Highest zone-center phonon (calculated without LO-TO splitting): calculated and measured

SiSe2 (Ibam): experiment: 515 cm⁻¹ (bulk chain structure of edge-sharing tetrahedra, Raman) | calculated: HSE06+D3 524.2 cm⁻¹; PBE+D3(BJ) 492.6 cm⁻¹; SevenNet-l3i5+D3(BJ) (machine-learned potential) 493.9 cm⁻¹
schafarzikite-type ZnSb2O4: experiment: 676 cm⁻¹ (micro-Raman) | calculated: DFT-r2SCAN 740 cm⁻¹; DFT-HSE06 756 cm⁻¹; HSEsol 770 cm⁻¹
BiSBr (Pnma): experiment: 286.7 cm⁻¹ (Raman spectroscopy); 287 cm⁻¹ (at room temperature, by Raman spectroscopy, on crystals) | calculated: r²SCAN+rVV10 290 cm⁻¹
TiTa2O7 (C2/m): experiment: 1019 cm⁻¹ (monoclinic 3x3 shear ReO3 structure, powder, 300 K, Raman scattering) | calculated: r²SCAN+U 1053 cm⁻¹